crystal; space group; system; functional; bulk modulus B [GPa]; measured
NbSn₂CrO₆; R3; -; r²SCAN+rVV10; 39; -
CaAu; Cmcm; -; r²SCAN; 53; -
YNiGe3; Cmmm; -; r²SCAN; 107; -
MnTbSi₂; Cmcm; -; GGA-PBE; 120; -
HfAu; P4/nmm; -; r²SCAN; 153; -
GaAuMg; P-62m; -; GGA-PBE; 73; -
Ba2CuWO6; I4/mmm; -; r²SCAN; 129; -
Ga₂CuZr₂Y; Cmcm; no spin; r²SCAN; 96; -
Ga₂SrH₂; P-3m1; -; r²SCAN; 50; -
LaGdRu6C2; Fm-3m; -; r²SCAN; 218; -
ZnCoGe; P4/nmm; -; r²SCAN; 133; -
Re₂CaB₆; Immm; -; GGA-PBE; 242; -
Zn₃Pt₂Ba; P6/mmm; -; r²SCAN; 95; -
Rh₂LaAs₂; I4/mmm; -; r²SCAN; 104; -
LiNbB2H; Pmmn; -; r²SCAN; 101; -
CoPt3; Pm-3m; -; r²SCAN; 244; -
Cr3Si-type Mo₃Si; -; -; GGA-PBE; 250; -
L12 Rh₃Ta; -; -; GGA-PBE; 264; -
KBe2(BO3)F2; R-3c; -; r²SCAN+rVV10; 55; bulk modulus = 31 GPa (synchrotron powder XRD to 10.2 GPa)
AlBO₃; P2₁/c; -; r²SCAN; 101; AlBO3 (R-3c): bulk modulus = 207.2 GPa (synchrotron powder XRD in a diamond anvil cell at room temperature)
SiB₂P₂; R3m; no spin; r²SCAN; 143; -
Sc2Zr2NbGa3; I4/m; -; GGA-PBE; 103; -
Pb₂Ir; Fm-3m; -; r²SCAN; 97; -
Be₃Zr₂Si; P-6m2; -; r²SCAN; 136; -